Computed values

Compound & Space group & Case & Theory & Result & experiment \\
\hline
ThCr2Si2-type BaPd₂As₂ & - & - & DFT-HSE06 & calculated bandgap energy 0.00 eV & band gap = 0 eV (a metal, no gap) \\
tetragonal URh₂Si₂ & I4/mmm & - & DFT-PBEsol & total magnetic moment per atom 0.00 μ_B/atom & - \\
cubic SrO & Pm3̄m & at 15 gigapascals & DFT-HSE06 & volume per atom 13.4 Å^3/atom & SrO (Fm-3m) at ambient pressure: volume = 17.18 Å³/atom (diffraction) \\
Ge4SeTe3 & Cm & -3.6% biaxial strain in the (001) plane & SCAN & calculated minimum direct band gap 0.683 eV & - \\
Tl2S & P-3m1 & - & DFT-r2SCAN & ρ_calc 7.664 g/cc; average nearest-neighbor distance 2.932 Å; lattice parameter a 4.185 Å; length of lattice vector c 6.296 Å; mean distance between the sulfur site and the 6 closest atoms 2.932 Å & a = 4.05, c = 6.063 Å (diffraction); Tl2S (R-3): density = 8.39 g/cm³ (298 K) \\
cubic YGa₃ & Pm3̄m & - & PET-OMAD-S (machine-learned potential) & volume per atom 18.6 Å^3/atom & - \\
tetragonal BaAgPTe₄ & I4̄ & - & DFT-r2SCAN & calculated minimum direct band gap 1.045 eV & - \\
trigonal RhC₆N₆H₃ & P3̄1m & +1.2% isotropic strain within the (0001) plane & DFT-HSE06 & strain perpendicular to the (0001) plane -1.417 % & - \\